Simulation summary

We ran mBJ on BiAlO3 (R3m) and found that its electron band mass is 0.36 m₀.
We ran DFT (PBEsol) on Au2Mn (I4/mmm) and found that its average DOS within approximately ±0.2 eV of the Fermi level is 0.295 states/eV per atom, its avg. Fermi velocity vF is 8.533 10⁵ m/s, its spin polarization around the Fermi energy is 0.18 % and its largest single-site spin moment (m_max) is 3.853 μB. In the lab, it shows an ordered moment of 3.6 μB (powder, for Mn, 0 K, neutron diffraction).
We ran MACE-MPA-0 (machine-learned potential) on cubic TiBaO3 (under uniaxial strain of -1% in the [001] direction) and found that its strain energy Es is 0.924 meV per atom and its axial stress under uniaxial loading (tensile positive) is -2.288 GPa.
We ran DFT (PBE) on SnTiBa2O6 (Fm-3m) (remark: doubtful: it includes the strain energy of another functional's geometry) and found that its E_form is -2.68 eV atom⁻¹.
When NbMg14Na (P-6m2) (+1.5% equibiaxial strain in (11-20)) is calculated with DFT (PBEsol) (remark: doubtful), the strain energy Es is 1.653 meV per atom.
When WNbO4 (Cmmm) is calculated with DFT (PBE), the atomic volume is 11.6 A^3/atom.
We ran r2SCAN meta-GGA on Mg2TlCd (F-43m) and found that its E_form is 0.08 eV atom⁻¹.
When fluorite CdF2 (Fm-3m) is calculated with DFT (PBE) (remark: without LO-TO splitting), the highest optical phonon frequency at Γ is 285 cm^-1. Experiment gives it a highest zone-centre phonon of 315 cm⁻¹ (300 K, Raman scattering).
When CaF2-type CoSi2 (under uniaxial strain of +1% in the [111] direction) is calculated with GFN1-xTB (tight binding), the atomic volume is 13.7 A^3/atom. Experimentally, unstrained CoSi2 (Fm-3m) has a volume of 12.87 Å³/atom (diffraction).
When Se (C2/m) (at 3 GPa) is calculated with MACE-MPA-0 (machine-learned potential) (remark: doubtful: it relaxed to a cell whose proportions differ from the given one's by over 8%), the atomic volume is 22.5 A^3/atom. Experiment gives Se (P21/c) at ambient pressure a volume of 30.28 Å³/atom (diffraction).
We ran PET-OMAD-S (machine-learned potential) on LuCu2Tl (Fm-3m) and found that its minimum optical phonon frequency ω_min at the Γ point (imaginary modes negative) is 104.3 cm^-1.
When MgZnO2 (P4/mmm) (+1.5% biaxial strain in the (001) plane) is calculated with PET-OMat-S+D3(BJ) (machine-learned potential), the atomic volume is 9.8 A^3/atom.
We ran HSE06@PBE on an atomically thin sheet of GaTlTe2 (remark: doubtful) and found that its EA is 3.77 eV.
We ran SevenNet-l3i5 (machine-learned potential) on AlGa2Sc3N6 (Cm) (-0.8% equibiaxial strain in (100)) and found that its strain energy Es is 1.586 meV per atom and its direction-averaged in-plane stress σip (positive for tension) is -2.555 GPa.
When SnAl2BaO6 (R32) is calculated with MACE-MPA-0+D3(BJ) (machine-learned potential) (remark: without LO-TO splitting), the highest optical phonon frequency at Γ is 740 cm^-1.
We ran r²SCAN+rVV10 on AlB3N4 (Imm2) (at 4 GPa) and found that its cell length a is 2.623 Å, its lattice parameter b is 11.85 Å, its unit-cell edge length c is 4.679 Å, its ρ is 2.638 g/cm³, its mean nearest-neighbour distance is 1.491 Å and its distance from nitrogen to the closest atom in its first coordination shell is 1.359 Å.
We ran rigid-ion Morse (force field) on Ti2ZrBa3O9 (P4mm) (remark: doubtful) and found that its atomic volume is 13.5 A^3/atom.
When MgCdZn8O10 (P3m1) is calculated with DFT (PBEsol), the incompressibility is 138 GPa.
We ran DFT (PBEsol) on CO2 (P6_222) (at 3 GPa) (remark: doubtful) and found that its reciprocal of the direction-averaged inverse hole effective mass is 1.656 m₀.
When ZrSnSi2O8 (Pm) is calculated with rigid-ion Morse (force field) (remark: without LO-TO splitting), the highest optical phonon frequency at Γ is 961 cm^-1.
When GeS (R3m) is calculated with optB86b-vdW, the calculated Eg is 0.45 eV. In the lab, GeS (Pnma) shows a band gap of 1.6 eV.
When Fe (I4/mmm) (under uniaxial strain of +1.6% in the [100] direction) is calculated with DFT (PBEsol), the net spin moment is 0.00 Bohr magnetons per atom. As measured, Fe (bct, I4/mmm) has a saturation moment per atom of 2.2 μB (40 K, 0.8 nm film on MgO(001), Au capped, polarised neutron reflection).
We ran HSE06@PBE on wurtzite ZnS (P63mc) (started as wurtzite) and found that its calculated Eg is 3.47 eV. As measured, it has a band gap of 3.91 eV (2H, 2 K, gap at Gamma).
We ran r2SCAN meta-GGA on ordered Sn0.375Ge0.625 (Pm) (+1% equibiaxial strain in (001)) and found that its cell length a is 7.462 Å, its lattice parameter b is 4.296 Å, its unit-cell edge length c is 7.401 Å, its ρ is 5.348 g/cm³, its mean nearest-neighbour distance is 2.573 Å and its distance from tin to the closest atom in its first coordination shell is 2.605 Å.